Crystal; Space group; System; Functional; Remark; Result; experiment
CS14; R-3m, no. 166; at 3 GPa; HSE06+D3; -; computed direct gap Eg,dir 3.409 eV; -
1T-HfS2; P-3m1; -; r2SCAN+D3(BJ); doubtful: two programs disagree under rVV10; "lattice thermal conductivity (κxx + κyy + κzz)/3 at 300 K 13.05 W/m·K; phonon thermal conductivity κph in the plane normal to c at 300 K 18.18 W/m·K; c-axis phonon thermal conductivity κph at T = 300 K 2.794 W/m·K; κl,avg (300 K, no isotope scattering) 13.15 W/m·K"; -
B4NP2As; Pm; -; GFN1-xTB (tight binding); -; wavenumber of the lowest-lying optical phonon at the Brillouin zone centre (negative if imaginary) 170.3 1/cm; -
Zn4SSe2Te; Cmmm, no. 65; -; DFT-LDA; -; DOS near EF (about ±0.2 eV) 0.282 states/eV per atom; -
Mo3Al2Si4; C2; -; revTPSS; -; DOS near EF (about ±0.2 eV) 0.493 states/eV per atom; -
Pt3Pd3GeSi2; P-62m, no. 189; -; r2SCAN+SOC; -; heat of formation -0.61 eV/atom; -
MgAu2Sn; P4/mmm; -; DFT (PBEsol); doubtful; average vF 11.54 10⁵ m/s; -
NbNi2; Immm, no. 71; +3.6% biaxial strain in the (001) plane; MS1; -; "DOS near EF (about ±0.2 eV) 0.697 states/eV per atom; average vF 3.587 10⁵ m/s; strain energy 34.48 meV atom⁻¹; mean in-plane normal stress in the tension-positive convention 11.71 GPa"; -
titanium monoselenide (TiSe); P63/mmc, no. 194; +0.5% uniaxial strain along [0001]; DFT-LDA; -; average volume per atom 16.6 Å3/atom; unstrained TiSe (P63/mmc): volume = 17.06 Å³/atom (diffraction)
La4Lu2O9; P-3m1; -; MACE-MPA-0 (machine-learned potential); -; average volume per atom 15.2 Å3/atom; -
BaSrBiTaO6; Cm; -; SCAN+rVV10; -; average volume per atom 15.2 Å3/atom; -
SrPdSn3; I4mm, no. 107; -; DFT (PBEsol); -; out-of-plane (c-axis) ρλ product 24.87 10⁻¹⁶ Ω m²; -
NaPSe2; R-3m, no. 166; -; DFT-LDA; without LO-TO splitting; highest phonon wavenumber at q = 0 (without LO–TO splitting) 326 1/cm; -
ZrGeO4; I41md; on the lattice of ZrPbO4; GW (G₀W₀@HSE06); -; computed VBM–CBM gap 2.96 eV; -
Ba2CN2BrI; Cm, no. 8; -; SOGGA; -; heat of formation -1.42 eV/atom; -
K2TeBr4I2; I4/m, no. 87; -; HISS; -; "computed direct gap Eg,dir 3.007 eV; hole conductivity effective mass (directional harmonic mean) 0.960 m0; isotropic shear modulus μ (Hill approximation) 4.47 GPa; Hill-averaged Young's modulus 11.40 GPa; elastic stiffness constant C11 12.23 GPa; elastic stiffness constant C12 3.64 GPa"; -
Mg3PI3; Pm, no. 6; -; DFT (r2SCAN); -; average volume per atom 34.7 Å3/atom; -
Ba3La; P-6m2, no. 187; -; DFT (r2SCAN); -; intrinsic resistivity at 300 K 124.2 μΩ cm; -
ScMnAsO; P4/nmm, no. 129; +0.5% biaxial strain in the (001) plane; DFT (PBEsol); -; wavenumber of the lowest-lying optical phonon at the Brillouin zone centre (negative if imaginary) 77.55 1/cm; -
Ca2CuO3; Immm; -; BEEF-vdW; -; heat of formation -2.25 eV/atom; -
Cd6SeTe5; P3m1, no. 156; -; r2SCAN0; -; computed VBM–CBM gap 2.21 eV; -
Ir10CoNi; I4/mmm, no. 139; -; AM05; -; magnetization M 0.17 μB per atom; -
Ca3YLu2Rh6; Cmmm; -; DFT (r2SCAN); -; average volume per atom 19.4 Å3/atom; -
LaRuAsO; P4/nmm, no. 129; -; hybrid DFT (HSE06); -; average volume per atom 18.0 Å3/atom; -
InScAl3N5; R3m, no. 160; -1.2% uniaxial strain along [0001]; r2SCAN+D3(BJ)+SOC; -; "strain energy 1.876 meV atom⁻¹; tension-positive uniaxial stress -4.127 GPa"; -
KLiHgF6; P312, no. 149; -; DFT (PBEsol); -; wavenumber of the lowest-lying optical phonon at the Brillouin zone centre (negative if imaginary) -94.49 1/cm; -
AlB2N3; P3m1; -0.5% uniaxial strain along [11-20]; hybrid DFT (HSE06); -; computed direct gap Eg,dir 5.677 eV; -
NbRuSi; P4/nmm, no. 129; on the lattice of NbCoSi; DFT (r2SCAN); -; "ρph(300 K) in the ab plane 18.84 μΩ cm; c-axis electron-phonon resistivity at 300 K 67.08 μΩ cm; EPC constant λ 0.508; average distance an electron travels between collisions at 300 K 4.503 nm"; -
Rb2PdF2Br2; Pmm2; on the lattice of Rb2PdF2Cl2; GW (G₀W₀@PBEsol); -; computed VBM–CBM gap 3.41 eV; -
Lu2S; P63mc, no. 186; -; r2SCAN+SOC; -; computed VBM–CBM gap 0.00 eV; -
Ba4Ca4GaSn3; P1, no. 1; -; DFT (r2SCAN); -; heat of formation -0.46 eV/atom; -
3C-silicon carbide; -; +1.5% biaxial strain in the (110) plane; PET-MAD-S 1.6 (machine-learned potential); -; "lattice thermal conductivity (κxx + κyy + κzz)/3 at 300 K 412.3 W/m·K; κl,avg (300 K, no isotope scattering) 463.6 W/m·K"; unstrained SiC (β, F-43m): thermal conductivity = 4.9 W/(cm K)